Ce₃Rb₃Se₈Tl in R3̄m, rhombohedral by r2SCAN+rVV10 → N(E_F) including spin-orbit coupling 1.09 per eV per atom
AgI₄In in I4̄, tetragonal by HSE → computed lowest direct bandgap 2.82 eV, computed band gap with SOC 2.49 eV, computed min. direct gap (incl. SOC) 2.49 eV
C₁₁H₁₇N₃O₃ in Pc, monoclinic by r2SCAN+rVV10 → elastic modulus c44 10.9 GPa, elastic modulus c55 8.4 GPa, elastic modulus c66 7.0 GPa, elastic modulus c15 0.0 GPa, elastic modulus c25 -4.1 GPa, elastic modulus c35 -6.0 GPa
Mg3In12Bi in P4/mmm by r²SCAN → colour parameter L* 96, a* 0.00, CIE 1976 b* coordinate 1, colour coordinate C* (CIELAB) 1
Ba₂H₆NaTc in Fm3̄m, cubic by HSE → computed lowest direct bandgap 2.43 eV, computed band gap with SOC 2.13 eV
Au₂Zn₅ in C2/c, monoclinic by r²SCAN → ρλ figure of merit along the worst transport axis 13.4 ×10⁻¹⁶ Ω m²
Cs₂F₆RbTl in Fm3̄m, cubic by r²SCAN → m_e* 0.80 m₀
C₁₂H₁₄CdCl₂N₂ in P2₁/c, monoclinic by r2SCAN+rVV10 shifted to the HSE06 gap → long-wavelength index of refraction 1.76, high-frequency dielectric constant ε_∞ 3.10, 589 nm refractive index 1.80, optical birefringence (λ → ∞) 0.257, birefringence (λ = 589 nm) 0.283, V_d 30
Ba₂Ni₂S₅U in C2/m, monoclinic by r²SCAN → largest magnetic moment from the spin density integrated over an atomic sphere 1.82 μ_B
BiSb₂Te₄ in R3̄m, rhombohedral by r2SCAN+rVV10 → intraband plasma frequency 4.43 eV, root-mean-square Fermi velocity 6.93 ×10⁵ m/s, electrical resistivity times electron MFP 19.2 ×10⁻¹⁶ Ω m², lowest free-carrier plasma energy 3.27 eV, highest plasma frequency ω_p in any direction 4.91 eV, figure of merit ρλ along the optimal transport axis 16.4 ×10⁻¹⁶ Ω m²
Br₄CsMnRb in P2₁/m, monoclinic by r2SCAN+U+rVV10 shifted to the HSE06 gap → long-wavelength index of refraction 1.72, high-frequency dielectric constant ε_∞ 2.96, 589 nm refractive index 1.75, optical birefringence (λ → ∞) 0.013, birefringence (λ = 589 nm) 0.014, V_d 33
BBi₃Zr₅ in P6₃/mcm, hexagonal by r²SCAN → mean imaginary part of the interband dielectric function from 800 to 2500 nm 39
IrLa₃ in Pnma, orthorhombic by r²SCAN → magnetic moment 0.16 μB per atom
Y3W2N6 in I4/mmm by r²SCAN → unscreened Drude plasma frequency ħω_p 3.66 eV, minimum Drude plasma frequency over polarization directions 1.53 eV, lowest bulk plasmon energy 1.76 eV, optical transparency window width ΔE above the plasmon 0.00 eV, solar absorptance α_s (opaque) 58 %, visible light transmission (VLT) through a 10 nm film 68 %
Al₂Si₂Y in P3̄m1, trigonal by r²SCAN → cell volume per atom 20.0 Å³ per atom; vs observed: volume 20.06 Å³/atom (diffraction)
As₄Au₂Sr₃ in C2/m, monoclinic by r2SCAN+rVV10 → elastic modulus c44 14.6 GPa, elastic modulus c55 35.5 GPa, elastic modulus c66 19.3 GPa, elastic modulus c15 -2.6 GPa, elastic modulus c25 -18.7 GPa, elastic modulus c35 -10.1 GPa
Cu₅HfZn₇ in Imm2, orthorhombic by r²SCAN → number of electrons in occupied 5d states per Hf atom 3.7, occupied Hf 5d band centre relative to E_F -2.12 eV, number of electrons in occupied 3d states per Cu atom 9.8, occupied Cu 3d band centre relative to E_F -3.35 eV, number of electrons in occupied 3d states per Zn atom 10, occupied Zn 3d band centre relative to E_F -7.55 eV
Ba(NO₂)₂·H₂O in P6₅, hexagonal by r²SCAN → formation enthalpy -1.12 eV/atom; vs observed: formation enthalpy -1065 kJ/mol for Ba(NO2)2(H2O) (298.15 K)
CdMoTeO6 in P-421m by r2SCAN with spin–orbit coupling → valence-band spin splitting 20 meV, CB spin splitting 31 meV, spin-splitting coefficient α_CB 0.41 eV Å
CaUGe2O7 in C2 by r2SCAN+U → computed electronic band gap 1.97 eV
LaO₄P in I4₁/amd, tetragonal by HSE → computed lowest direct bandgap 7.29 eV, computed band gap with SOC 7.30 eV; vs observed: LaO4P (P21/c): band gap 8.7 eV, optical gap 8.0 eV (host exciton creation energy near 10 K)
Ag₃GaIn₄La₂ in P4̄m2, tetragonal by r²SCAN → D(E_F) 0.41 per eV per atom
Ra2NCl in R-3m by r2SCAN+rVV10 → computed electronic band gap 1.12 eV
Au₄Ca₃Sr in P4/mmm, tetragonal by r²SCAN → Sr 4d PDOS at E_F (states/eV/Sr atom) 0.90, Ca 3d PDOS at E_F (states/eV/Ca atom) 0.65, Au 5d PDOS at E_F (states/eV/Au atom) 0.050